Calculated properties

DFT-HSE06 run on Ba3Al2MoO9 in P-3m1, at 4 GPa finished: calculated Eg^dir = 3.215 eV
PBE0 run on aluminum monoxycarbide in R-3m, #166, +2.25% (10-10) biaxial strain finished: calculated Eg^dir = 2.156 eV
DFT-HSE06 run on ordered cubic perovskite lead indium niobate finished: calculated Eg^dir = 3.722 eV
DFT-HSE06 run on cadmium gallium selenide in P-42m, #111 finished: calculated Eg^dir = 1.999 eV; vs lab value: CdGa2Se4 (I-4): smallest direct gap = 2.41 eV (direct, optical absorption)
TPSSh run on h-BN-type magnesium oxide, -0.75% (11-20) biaxial strain finished: calculated Eg^dir = 4.383 eV, E_strain = 0.848 meV atom⁻¹, avg. in-plane stress (+ = tension) = -1.422 GPa; vs lab value: unstrained MgO (Fm-3m): band gap = 7.8 eV
DFT-PBEsol run on Rb2TeCl4I2 in I4/m, #87 finished: calculated Eg^dir = 2.228 eV
GW (G₀W₀@r2SCAN) run on GaAl2Sb3 in I-4m2, #119, at a pressure of 0.5 GPa finished: calculated Eg^dir = 1.537 eV
HSE12s run on ScInW2O8 in P-3m1, #164 finished: calculated Eg^dir = 4.920 eV
DFT-HSE06 run on YAgPb2S4 in P2/m, #10, lattice parameters set to YAgSn2S4 values finished: calculated Eg^dir = 1.892 eV
rSCAN run on TiSi2C3 in P3m1, #156 finished: calculated Eg^dir = 1.494 eV
evGW0@r2SCAN run on Na2SrBiF in P4/mmm finished: calculated Eg^dir = 1.569 eV
DFT-HSE06 run on SbAsN6 in R3, #146, under uniaxial strain of +1.5% in the [11-20] direction, other dimensions fixed finished: calculated Eg^dir = 1.905 eV